According to r²SCAN, CuScHf [P4/mmm] has an atomic volume of 18.9 A^3/atom.
According to PBEsol+SOC, hcp cobalt (under uniaxial strain of +1% in the [1-100] direction) has a mean density of states in a window of roughly ±0.2 eV centred on E_F of 0.862 states/eV per atom, a highest spin magnetic moment among all atomic sites of 1.587 Bohr magnetons and a maximum absolute local orbital moment of 0.072 Bohr magnetons. Measurements on unstrained Co (P63/mmc) find an ordered moment of 1.71 μB (powder, for Co).
At the GGA-PBEsol level, CuSbTe [C2/c] (remark: without LO-TO splitting) shows a top zone-centre optical mode of 211 1/cm.
According to SevenNet-0 (machine-learned potential), monoclinic barium bismuthate [C2/m] has a lowest optical-branch frequency at the BZ center (negative for an imaginary mode) of 42.63 1/cm.
At the GGA-PBEsol level, HfLa2SrO6 [R3] shows a Debye temperature derived from elastic moduli of 354.5 K.
At the r²SCAN level, orthorhombic beryllium silicon nitride [Pna2_1] (biaxially strained by +0.8% in the (001) plane) shows a lowest optical-branch frequency at the BZ center (negative for an imaginary mode) of 304.3 1/cm, an orientationally averaged electronic relative permittivity ε_r,∞ of 4.279 and a directionally averaged long-wavelength refractive index of 2.068.
According to r²SCAN, PbSnIn2 [I-4m2] (under uniaxial strain of +1% in the [010] direction) has an a-axis lattice constant of 5.024 Å, a unit-cell parameter c of 8.908 Å, a density ρ of 8.207 g/cm^3, an avg. NN distance r_NN of 3.357 Å, a shortest In–X distance (X in the first shell) of 3.357 Å and a longest In–X distance (X = first-shell neighbor) of 3.580 Å.
At the WC level, SrMnGe [P4/nmm] (-1% uniaxial strain along [001]) shows a magnetic moment per atom of 0.72 Bohr magnetons per atom.
According to HSE, NbTi5C2N4 [Amm2] (remark: doubtful: it includes the strain energy of another functional's geometry) has a formation energy from the elements of -0.99 eV atom⁻¹.
According to HSE, Al3BP4 [Pmm2] has an atomic volume of 18.1 A^3/atom.
At the AM05 level, FeCo4Ni [P3m1] (remark: doubtful: it includes the strain energy of another functional's geometry) shows a formation energy from the elements of 0.05 eV atom⁻¹.
At the GGA-PBEsol level, CdNa2SiSe2Te2 [C2] shows an ε_s of 14.0.
At the evGW0@r2SCAN level, Al2Ga2ScN5 [R3m] (biaxially strained by +0.5% in the (0001) plane) shows a calculated bandgap of 3.91 eV.
According to r²SCAN, AgCuY2Sr2Se6 [Amm2] has a formation energy from the elements of -1.78 eV atom⁻¹.
At the r²SCAN level, 3C-silicon carbide (biaxially strained by +1.5% in the (111) plane) shows a lowest optical-branch frequency at the BZ center (negative for an imaginary mode) of 766.4 1/cm.
According to r²SCAN, Ga2AlZr6N3 [C2/m] has an atomic volume of 16.2 A^3/atom.